Computed values

Pt2Ni3Sn4 (#156) | AM05 | heat of formation: -0.31 eV per atom
Ag4SiGeS6 (P1) | DFT (PBEsol) | conduction-band effective mass: 0.15 m0
Ti4Pt5Al (#123) | DFT (PBEsol) | calculated VBM–CBM gap: 0.00 eV
Hf2OsIn (#123), in the Hf2FeIn lattice | hybrid DFT (HSE06) | bulk modulus: 172 GPa
CrH3 (Pm-3m) | DFT (PBEsol) | magnetization M: 0.49 Bohr magnetons per atom
Ir4Pt5 (#139) | DFT (PBEsol) | average volume per atom: 14.6 Å^3/atom
YSc3InN5 (#44) | MACE-MPA-0 (machine-learned potential) | lowest Γ-point phonon frequency excluding acoustic modes (imaginary reported as negative): 100.6 cm-1
orthorhombic Cr2B, ε_[100] = +4.5%, uniaxial | hybrid DFT (HSE06) | calculated VBM–CBM gap: 0.00 eV [experiment: unstrained Cr2B (Fddd): band gap = 0 eV (a metal, no gap)]
ZnCN2 (#194) | DFT (r2SCAN) | heat of formation: -0.11 eV per atom
LiMgPtBi (F-43m) | LAK | calculated VBM–CBM gap: 0.00 eV
SnCu3O4 (#7) | hybrid DFT (HSE06) | magnetization M: 0.13 Bohr magnetons per atom
Ca2C (#225) | PET-MAD-S 1.6 (machine-learned potential) | average volume per atom: 20.3 Å^3/atom